Calculated properties

LaAg3Au (space group No. 11) by r2SCAN meta-GGA -> elastic stiffness constant C46 11.6 GPa
Sr2Pd4Ga3Sb (space group No. 115) by r2SCAN meta-GGA -> Pd 4d electron count per atom (filled states) 9.4, DOS-weighted average of E − EF over occupied Pd 4d states -3.33 eV, Ga 4s electron count per atom (filled states) 1.4, DOS-weighted average of E − EF over occupied Ga 4s states -6.37 eV, Ga 4p electron count per atom (filled states) 2.2, DOS-weighted average of E − EF over occupied Ga 4p states -2.68 eV
LaScPt2 (space group No. 38) by r2SCAN meta-GGA -> Pt 5d electron count per atom (filled states) 9.0, DOS-weighted average of E − EF over occupied Pt 5d states -3.44 eV
Ta2Co21B6 (space group Fm-3m) by r2SCAN meta-GGA -> electric field gradient (EFG) Vzz at tantalum nuclei 0.00 ×10²¹ V/m², electric field gradient (EFG) Vzz at boron nuclei 0.35 ×10²¹ V/m², asymmetry parameter of the electric field gradient at B 0.00, abs(CQ) for B 0.342 MHz, highest-frequency B NQR line 0.171 MHz
NaTa2Si2O8(PO4) (space group No. 9) by r2SCAN meta-GGA -> O 2p electron count per atom (filled states) 5.0, barycentre of the filled part of the O 2p band referenced to the valence band edge Ev -2.78 eV
BiRuO4 (space group No. 63), ruthenium-99 Mössbauer spectra by r2SCAN meta-GGA -> Ru Mössbauer shift δ (w.r.t. Ru metal) 0.04 mm/s, signed quadrupole coupling constant (QCC) of Ru 0.16 mm/s, electric field gradient (EFG) Vzz at ruthenium nuclei 2.11 ×10²¹ V/m², asymmetry parameter of the electric field gradient at Ru 0.35
double perovskite Sr2CaIrO6 by r2SCAN meta-GGA -> maximum sphere-projected spin moment 1.17 μ_B, splitting between spin-up and spin-down bands averaged over the top 1 eV of filled states 0.016 eV, avg. spin splitting (CBM to CBM + 1 eV) 0.011 eV, energy of the most stable non-altermagnetic spin configuration with respect to the most stable altermagnetic one 0.2 meV per magnetic atom [measured: ordered moment = 1.33 μB (for Ir, by neutron diffraction)]
PdAg2Zn9 (space group No. 2) by r2SCAN meta-GGA -> ωp 7.00 eV, root mean square (RMS) electron velocity on the Fermi surface 11.1 ×10⁵ m/s, electrical resistivity times electron MFP 11.7 ×10⁻¹⁶ Ω m², ωp,min 6.44 eV, Drude plasma energy (maximum over directions) 7.53 eV, ρλ product along the best axis 10.5 ×10⁻¹⁶ Ω m²
Tl2BaUCl8 (space group No. 47) by r²SCAN+rVV10 shifted to the HSE06 gap -> n∞ 1.87, ε_inf 3.49, RI at 589 nm 1.92, zero-frequency electronic birefringence Δn(0) 0.032, birefringence at a wavelength of 589 nm 0.030, energy at which direct absorption first reaches 1 per micrometre 2.68 eV
Sc6CoRu (space group No. 139) by r2SCAN meta-GGA -> average Bader volume per Sc atom 18.2 Å^3, average Bader volume per Co atom 25.3 Å^3, average Bader volume per Ru atom 31.6 Å^3
Sr2CuO4 (space group No. 139) by r2SCAN meta-GGA -> electric field gradient (EFG) Vzz at strontium nuclei -0.81 ×10²¹ V/m², asymmetry parameter of the electric field gradient at Sr 0.00, abs(CQ) for Sr 6.00 MHz, highest-frequency Sr NQR line 1.00 MHz, electric field gradient (EFG) Vzz at copper nuclei 2.95 ×10²¹ V/m², asymmetry parameter of the electric field gradient at Cu 0.00
Sc2Mg3AgAu2 (space group P-4m2) by r2SCAN meta-GGA -> Sc 3d electron count per atom (filled states) 2.2, DOS-weighted average of E − EF over occupied Sc 3d states -1.77 eV, Ag 4d electron count per atom (filled states) 9.8, DOS-weighted average of E − EF over occupied Ag 4d states -5.38 eV, Au 5d electron count per atom (filled states) 9.7, DOS-weighted average of E − EF over occupied Au 5d states -5.01 eV